* orthorhombic Sr2Nb2O7 (Cmcm, No. 63): TASK computed direct–fundamental bandgap difference (TASK) 0.01 eV
* tetragonal LaCuOS (P4/nmm, No. 129): r2SCAN meta-GGA cell volume per atom 16.9 Å³ per atom; vs experimental value: volume = 17.00 Å³/atom (diffraction)
* K2NiF4-type K2CoF4 (I4/mmm): HSE06 hybrid DFT computed minimum direct band gap 5.09 eV, mass density 3.22 g/cm3, decomposition energy (negative if stable) -4 meV per atom; vs experimental value: density = 3.22 g/cm³
* hexagonal CoRuGa (P6_3/mmc, No. 194): OFR2 max. atomic moment 1.02 μ_B, magnetic polarization J 0.62 T, abs(P(EF)) 42 %, lowest energy among non-FM spin configurations, referenced to FM 21 meV per magnetic atom
* LiMgPdSn-type MnFeCoGe: r2SCAN meta-GGA mass density 8.82 g/cm3, decomposition energy (negative if stable) 129 meV per atom, cohesive energy of the solid 4.20 eV/atom, electronic DOS g(EF) 0.48 per eV per atom
* Mn4FeAl5 (P4/mmm): r2SCAN meta-GGA mass density 4.99 g/cm3, decomposition energy (negative if stable) 12 meV per atom, cohesive energy of the solid 3.85 eV/atom, electronic DOS g(EF) 0.46 per eV per atom
* triclinic LiBeBO3 (P-1, No. 2): diffusion Monte Carlo on cohesion (with LDA's fixed nodes) DMC atomization energy per atom 5.975 eV/atom
* Mg3V2O8 (Cmce): the RPA on the volume (on r²SCAN's orbitals) volume in the random-phase approximation 11.05 Å³ per atom
* Nb6Co16Ge7 (Fm-3m): r2SCAN meta-GGA formation energy from the elements -0.21 eV/atom
* SrNi4Sn2 (I4/mcm): r2SCAN meta-GGA G 38 GPa, Young's modulus of elasticity 103 GPa
* LiHg2GaS4 (I-4): r²SCAN+rVV10 formation energy from the elements -0.69 eV/atom
* tetragonal Ba3Nb2O7 (I4/mmm, No. 139): HSE06 hybrid DFT computed band gap 0.00 eV
* BaCaBiSbO6 (P222): r2SCAN meta-GGA computed minimum direct band gap 3.06 eV
* rhombohedral CsMo6Te7 (R-3, No. 148): r2SCAN meta-GGA cell volume per atom 28.9 Å³ per atom
* trigonal Li2SnF6 (P-31m, No. 162): r2SCAN meta-GGA G 42 GPa, Young's modulus of elasticity 105 GPa
* orthorhombic LiMgSbO4 (Imma, No. 74): r²SCAN+rVV10 bulk modulus B 105 GPa
* orthorhombic (SOF3)(PF6) (Pnma, No. 62): HSE06 hybrid DFT computed band gap 7.29 eV
* tetragonal ordered BeTe0.5Se0.5 (P-4m2, No. 115): G₀W₀@HSE06 smallest direct quasiparticle gap from G0W0 on top of HSE06 3.38 eV, smallest vertical gap relative to the band gap Eg, both from HSE06-based G₀W₀ 0.00 eV
* monoclinic KNaMg2Si4O10F2 (C2/m, No. 12): HSE06 hybrid DFT computed band gap 7.27 eV
* orthorhombic Sm4AlSe2 (Cmcm, No. 63): r²SCAN+rVV10 (remark: 4f moments left out) net magnetic moment μ 0.00 μB/atom
* hexagonal Mn3N (P6_322, No. 182): r2SCAN meta-GGA net magnetic moment μ 0.00 μB/atom
* tetragonal ZnBeTe2 (P-4m2, No. 115): r²SCAN+rVV10 mass of tellurium liberated in step 1 relative to initial sample mass 38.7 %
* tetragonal ZnIn2SnP4 (I-4, No. 82): r²SCAN+rVV10 bulk modulus B 73 GPa
* tetragonal Zr2Ga(312) slab (I4/mcm, No. 140): r2SCAN meta-GGA surface energy 1.85 J/m2
* Zn2TeO5 (C2/c): r2SCAN meta-GGA formation energy from the elements -1.37 eV/atom
* monoclinic Ca4AsBr5 (C2/m, No. 12): the RPA on formation and cohesion (on r²SCAN's orbitals) (remark: from grey As) RPA energy of formation ΔEf -2.10 eV/atom
* orthorhombic V3GeN (Cmcm, No. 63): r2SCAN meta-GGA net magnetic moment μ 0.00 μB/atom
* orthorhombic CuBSeS(101) slab (I2_12_12_1, No. 24): r2SCAN meta-GGA surface energy 0.48 J/m2
* chalcopyrite AgGaSe2: the RPA on formation and cohesion (on r²SCAN's orbitals) atomisation energy per atom within the random phase approximation (RPA) 3.10 eV/atom, RPA energy of formation ΔEf -0.549 eV/atom; vs experimental value: cohesive energy = 3.651 eV per atom (mass spectrometry), formation enthalpy = -239.4 kJ/mol, or -0.6203 eV/atom (298 K, EMF)
* monoclinic Na3YCl6: r²SCAN+rVV10 net magnetic moment μ 0.00 μB/atom
* triclinic Sr5Cr3F19 (P1, No. 1): r2SCAN meta-GGA computed band gap 2.38 eV
* rhombohedral Ag3SbTe3 (R-3, No. 148): HSE06 hybrid DFT computed band gap 0.92 eV